Computed values

## Hg2Cd2S2TeSe [No. 160], 1 + 1 superlattice
PBEsol results
enthalpy of formation: -0.32 eV/atom

## Zr2TiSnS2Se6 [No. 8], 1 + 1 superlattice
HISS results
theoretical band gap E_g: 0.85 eV

## Ti2RhAu3 [P4mm]
LDA results
D(E) averaged from about 0.4 eV below to about 0.4 eV above E_F: 0.681 states/eV per atom

## PbZrO3 [No. 38]
r²SCAN results
hole effective mass (harmonic mean over directions): 0.611 m_e

## NbMo2Al [No. 123]
mBEEF results
D(E) averaged from about 0.4 eV below to about 0.4 eV above E_F: 0.891 states/eV per atom

## GdNiSn [No. 194]
PET-OMat-S (machine-learned potential) results
volume: 21.2 A^3/atom
observed: GdNiSn (Pnma): volume = 20.76 Å³/atom (diffraction)

## In2Ga2PN2Sb [No. 5], 1 + 1 superlattice
MACE-MPA-0 (machine-learned potential) results
bulk modulus B_0: 73 GPa

## Hf4MnFeIr2 [No. 129], 2 + 2 superlattice
PBEsol results
D(E) averaged from about 0.4 eV below to about 0.4 eV above E_F: 0.492 states/eV per atom
spin polarization around the Fermi energy: 30.30 %
largest on-site spin moment: 1.153 μ_B
magnetocrystalline anisotropy energy (MAE, easy axis positive): 0.013 meV atom⁻¹
volumetric magnetocrystalline anisotropy K_mc (positive for easy axis, negative for easy plane): 0.125 MJ/m³
element-resolved orbital moment for the most magnetic element: 0.015 μ_B

## W4Cr [No. 166]
PBEsol results
D(E) averaged from about 0.4 eV below to about 0.4 eV above E_F: 0.593 states/eV per atom

## MgCo2Zn3SnSi [No. 156], 1 + 1 superlattice
AM05 results
remark: doubtful: it includes the strain energy of another functional's geometry
enthalpy of formation: -0.12 eV/atom

## Mo3Rh [No. 223]
PBEsol results
D(E) averaged from about 0.4 eV below to about 0.4 eV above E_F: 1.157 states/eV per atom
G_Hill: 107.1 GPa
Hill Young's modulus E_H: 285.5 GPa
elastic modulus C11: 516.5 GPa
elastic modulus C12: 169.9 GPa
elastic modulus C44: 76.75 GPa

## AuB2 [No. 191]
HSE06 results
D(E) averaged from about 0.4 eV below to about 0.4 eV above E_F: 0.235 states/eV per atom

## InSnCu2 [No. 187], 1 + 1 superlattice
PET-OMAD-S (machine-learned potential) results
volume: 18.2 A^3/atom

## ZnSiPSb [No. 9]
HSE06 results
volume: 22.9 A^3/atom

## TaNbCSe2, 2D form, two layers, turned 180°, Se over Nb
v2-sregTM results
D(E) averaged from about 0.2 eV below to about 0.2 eV above E_F: 0.230 states/eV per atom

## AuZn2 [No. 225]
rSCAN results
enthalpy of formation: -0.14 eV/atom